DFT results

Formula	Symmetry	Case	Method	Remark	Result	measured
zinc-blende GaP	F-43m	-	HSE06@PBE	-	calculated maximum bandgap in the neighbourhood of the Fermi energy 2.328 eV; calculated energy of the lowest unoccupied state relative to the highest occupied state 2.328 eV	band gap = 2.27 eV
In2CO	P3m1	(11-20) surface, 3.7 Å film	DFT-PBEsol	-	calculated smallest direct gap 0.862 eV	-
AuIrSn2Zr2	R3m, rhombohedral	Ru dopant on an Ir site, 1 out of 4	r2SCAN+rVV10	-	substitution energy 1.51 eV	-
gray As	R-3m, rhombohedral	-	DFT (LDA)	-	cell volume per atom 20.5 Å^3/atom	volume = 21.52 Å³/atom (299 K, diffraction)
WHfSTe3	-	sheet	DFT-PBEsol	-	unit-cell edge length a 3.487 Å; lattice constant b 6.241 Å; distance between the outermost atomic planes 3.840 Å	-
beta-BFe	Pnma, orthorhombic	(010)-oriented surface, 8.8 Å thick film	DFT-r2SCAN	doubtful	work function φ 4.81 eV	BFe (Pnma): work function = 3.6 eV
AsCuSiZr	P4/nmm, tetragonal	Ta dopant on a Zr site, 1 out of 8	DFT-PBE	-	density of electronic states g(E) within roughly 0.4 eV on either side of the Fermi level 0.239 states/eV per atom	-
B3 MgTe	-	-	rSCAN	-	calculated smallest direct gap 2.923 eV	band gap = 3.6 eV